Calculated properties

## Hf2InFeO6 (P21/c, No. 14)
r2SCAN+U results
volume per atom: 12.9 A^3/atom

## RuTiO4 (I41/a, No. 88)
r²SCAN results
ρ: 5.60 g cm⁻³
E_hull (compound itself excluded from the hull): 44 meV atom⁻¹
cohesive energy Ec: 5.94 eV atom⁻¹

## In2CoCuSe5 (P1, No. 1)
r2SCAN+rVV10 results
volume per atom: 23.2 A^3/atom

## CdSn2As2 (R-3m)
r2SCAN+rVV10 results
ρ: 6.85 g cm⁻³
E_hull (compound itself excluded from the hull): 40 meV atom⁻¹
cohesive energy Ec: 2.98 eV atom⁻¹
electronic DOS g(EF): 0.26 per eV per atom

## ZrNb2O5 (P-1)
r²SCAN results
ρ: 5.82 g cm⁻³
E_hull (compound itself excluded from the hull): 48 meV atom⁻¹
cohesive energy Ec: 7.07 eV atom⁻¹

## Ti15VO24 (P1)
a test of r2SCAN+U's magnetic order (no splitting calculated) results
remark: not an altermagnet
mean AM spin splitting at the HSE06 level: 0.000 eV

## CuAgO2 (C2/m, No. 12)
HSE results
computed minimum direct band gap: 1.88 eV
computed band gap in the presence of spin-orbit coupling: 1.10 eV
ρ: 6.40 g cm⁻³
E_hull (compound itself excluded from the hull): 112 meV atom⁻¹

## PtRh2La3 (P21/m, No. 11)
r²SCAN results
ρ: 9.00 g cm⁻³
E_hull (compound itself excluded from the hull): 31 meV atom⁻¹
cohesive energy Ec: 5.66 eV atom⁻¹
electronic DOS g(EF): 0.43 per eV per atom

## BaSbO3 (Fm-3m, No. 225)
r2SCANh results
volume per atom: 15.2 A^3/atom

## BiPO4 (C2/c)
r²SCAN results
ρ: 8.30 g cm⁻³
E_hull (compound itself excluded from the hull): 482 meV atom⁻¹
cohesive energy Ec: 4.44 eV atom⁻¹
lab value: BiPO4 (P21/m): density 6.323 g/cm³

## SnCa2SiTe6 (C2/m, No. 12)
r²SCAN results
ΔEf: -0.71 eV atom⁻¹

## c-Zr3N4 (I-43d)
r²SCAN results
modulus of rigidity (G): 110.1 GPa
Young modulus: 278 GPa
lab value: Zr3N4 (Pnma): Young's modulus 171.5 GPa (film, mean of five paired hardness and modulus readings)

## Ti2SiS5 (P-1, No. 2)
r2SCAN+rVV10 results
ρ: 3.02 g cm⁻³
E_hull (compound itself excluded from the hull): 57 meV atom⁻¹
cohesive energy Ec: 5.02 eV atom⁻¹
electronic DOS g(EF): 0.30 per eV per atom

## Sr2Y2Se5 (C2/m)
r²SCAN results
ρ: 4.48 g cm⁻³
E_hull (compound itself excluded from the hull): 23 meV atom⁻¹
cohesive energy Ec: 4.99 eV atom⁻¹

## CoMnSc2O6 (P31m)
r2SCAN+U results
compression modulus: 187 GPa

## Mo2MgO4 (Fd-3m, No. 227)
HSE results
computed minimum direct band gap: 2.62 eV
ρ: 5.71 g cm⁻³
E_hull (compound itself excluded from the hull): 121 meV atom⁻¹

## Mn3IrBe (P4mm)
r²SCAN results
largest atom-resolved magnetic moment: 3.21 μB
net magnetization: 0.00 T
absolute spin polarisation at the Fermi level: 0.00 %
energy by which FM order is favored over the best competing order: -152 meV per magnetic atom

## hafnium sesquioxide (Hf2O3) (P-4m2, No. 115), spin polarisation off
r²SCAN results
computed band gap: 0.00 eV

## VNiSi2 (P21/m)
r²SCAN results
ΔEf: -0.28 eV atom⁻¹

## CrTaTi (Cmcm, No. 63)
r²SCAN results
ΔEf: 0.06 eV atom⁻¹

## C2N2Se2 (P212121, No. 19)
r2SCAN+rVV10 results
volume per atom: 20.2 A^3/atom
lab value: volume 21.17 Å³/atom (125 K, diffraction)

## Ni2HfZrS6 (P3m1)
r2SCAN+rVV10 results
E_hull (compound itself excluded from the hull): 83 meV atom⁻¹
cohesive energy Ec: 5.29 eV atom⁻¹
electronic DOS g(EF): 0.30 per eV per atom

## Al2MnCrTi4 (P-4m2, No. 115)
r²SCAN results
volume per atom: 15.9 A^3/atom

## scandium thiophosphate (ScPS4) (P-1, No. 2)
HSE results
computed band gap: 2.73 eV

## In2CaSb2 (R-3m, No. 166)
r2SCAN+rVV10 results
volume per atom: 31.8 A^3/atom

## GeSi (R-3m)
HSE results
computed minimum direct band gap: 1.60 eV

## sodium metaborate (NaBO2) (R-3c, No. 167)
r²SCAN results
volume per atom: 10.7 A^3/atom
lab value: volume 11.08 Å³/atom (diffraction)

## Be2Cu2GeO5 (Cc, No. 9)
r²SCAN results
ΔEf: -1.82 eV atom⁻¹

## MnGaAl2As4 (I-42m)
r²SCAN results
ΔEf: -0.42 eV atom⁻¹

## Al2ZnSiO6 (P21/c, No. 14)
r²SCAN results
volume per atom: 9.6 A^3/atom

## Co4Cr2P3 (P-6, No. 174)
r²SCAN results
remark: the magnetic order is undecided
largest atom-resolved magnetic moment: 2.67 μB
net magnetization: 0.33 T
absolute spin polarisation at the Fermi level: 3 %
energy by which FM order is favored over the best competing order: -56 meV per magnetic atom

## CaLiP (P63mc, No. 186)
r²SCAN results
ΔEf: -1.18 eV atom⁻¹